DFT-HSE06 gives VPbO₂ in R3̄m (uniaxial [112̄0] strain of -1%) a total magnetic moment per atom of 0.5 Bohr magnetons per atom.

DFT-PBEsol predicts that CdHfO3 in R-3 has a formation enthalpy of -2.5 eV atom⁻¹.

DD-r²SCANH gives SrHSCl in P63mc a theoretical min. direct gap of 6.944 eV.

DFT-HSE06 predicts that AgRhS2 in R-3m has a theoretical min. direct gap of 2.241 eV.

DFT (LDA) gives PdC2 in Pa-3 a V/N of 10 A^3/atom.

DFT (LDA) gives YTaN2 in P63/mmc a formation enthalpy of -1.9 eV atom⁻¹.

Experiment gives MgB2 (P6/mmm) a = 3.085, c = 3.522 Å (hexagonal AlB2-type, 300 K, single-crystal x-ray diffraction) and a density of 2.63 g/cm³ (hexagonal, theoretical density). DFT-r2SCAN predicts that AlB2-type magnesium diboride in P6/mmm has a lattice parameter a of 3.071 Å, a cell parameter along the c axis of 3.505 Å, a density of 2.665 g/cm³, an average nearest-neighbor distance of 2.013 Å and a mean bond length at the Mg site for 12-fold coordination of 2.493 Å.

DFT-r2SCAN gives SiSe₂ (silicon diselenide) in I4̄2d (ε_biax = +2.4% in the (001) plane) a strain perpendicular to the (001) plane of -2.500 %.

DFT-r2SCAN gives Rh2CuSn in P4/mmm a theoretical Eg of 0.0 eV.

OFR2 gives Mg2CdZnSe2S2 in Amm2 a V/N of 24 A^3/atom.

AM05 gives CaMgO₂ (calcium magnesium oxide) in Pmmn (ε_biax = +2.4% in the (001) plane) a V/N of 12 A^3/atom.

DFT-HSE06 gives TiNbZn2 in P4/mmm (remark: without LO-TO splitting) a maximum zone-center phonon frequency (no LO-TO splitting) of 286 cm^-1.

DFT-r2SCAN gives La₂S₂Te in Immm a theoretical Eg of 2.3 eV.

DFT-HSE06 predicts that NaLiSrBr₄ in Cm (under an applied pressure of 3 GPa) has a maximum first-shell Na–neighbour separation r_max of 2.839 Å and a relative volume variation of -15.98 %.

DFT-r2SCAN predicts that BaSrBiInS5 in Cmc21 has a V/N of 27 A^3/atom.

MACE-MPA-0 (machine-learned potential) predicts that BaIn₂ in Imma (ε_biax = +0.75% in the (001) plane) has an energy difference ΔE with respect to the unstrained lattice of 0.486 meV atom⁻¹ and an average in-plane stress (tensile positive) of 0.317 GPa.

Experiment gives AgCNS (Pnnm) a volume of 20.16 Å³/atom (diffraction). MACE-MPA-0+D3(BJ) (machine-learned potential) gives orthorhombic AgCNS a V/N of 20 A^3/atom.

Experiment gives CrPt3 (Pm-3m) a volume of 14.52 Å³/atom (diffraction). DFT-r2SCAN predicts that L12 CrPt3 in Pm-3m has a V/N of 15 A^3/atom.

DFT-HSE06 gives Ta₄W in R3̄m (uniaxial [112̄0] strain of -3%) a V/N of 17 A^3/atom.

DFT-HSE06 predicts that BaSr₂CaO₄ in Cmmm (ε_biax = -0.8% in the (001) plane) has a theoretical min. direct gap of 4.280 eV.

DFT-r2SCAN predicts that zinc-blende SiGe has a V/N of 21 A^3/atom.

PET-MAD-S 1.6 (machine-learned potential) predicts that In₄AuSb₅ in I4̄ has a V/N of 34 A^3/atom.

In experiments on In3AlP4 (alloy, P63mc), the band gap is 2.05 eV (nanostructure, 300 K, cathodoluminescence). HISS+SOC gives In₃AlP₄ in P3m1 a theoretical min. direct gap of 2.357 eV.

DFT-r2SCAN predicts that ZnPt2In in Pmm2 (+0.5% biaxial strain in the (010) plane) has a density of electronic states g(E) within roughly 0.2 eV on either side of the Fermi level of 0.256 states/eV per atom, a mean magnitude of the group velocity on the Fermi surface of 11.08 10⁵ m/s, an energy difference ΔE with respect to the unstrained lattice of 0.581 meV atom⁻¹ and an average in-plane stress (tensile positive) of 1.138 GPa.

LAK predicts that L12 TiPd₃ in Pm3̄m (uniaxial [111] strain of +1.5%) has an energy difference ΔE with respect to the unstrained lattice of 2.617 meV atom⁻¹ and a uniaxial normal stress (compression negative) of 3.566 GPa.

non-SCC DFTB (tight binding) gives pyrite-type silicon dioxide (under an applied pressure of 3 GPa) a lowest ω_opt(Γ) (< 0 if imaginary) of 375.1 cm^-1.

DFT-HSE06 predicts that Ga₂Al₄P₃As₃ in Pmm2 (remark: doubtful: it includes the strain energy of another functional's geometry) has a formation enthalpy of -0.6 eV atom⁻¹.

DFT-PBEsol gives RhNi2Al3 in P-3m1 a V/N of 12 A^3/atom.

DFT-PBEsol predicts that BaCuAgGeS₃Se in P1 has a formation enthalpy of -0.8 eV atom⁻¹.

DFT-PBEsol gives LaTi₂InC in P4/mmm a lowest ω_opt(Γ) (< 0 if imaginary) of -63.82 cm^-1.

DFT-r2SCAN predicts that MgSn2Bi2 in Cmc21 has a formation enthalpy of 0.0 eV atom⁻¹.

TPSS predicts that Ti₅VC₃ in P31m (remark: doubtful: it includes the strain energy of another functional's geometry) has a formation enthalpy of -0.6 eV atom⁻¹.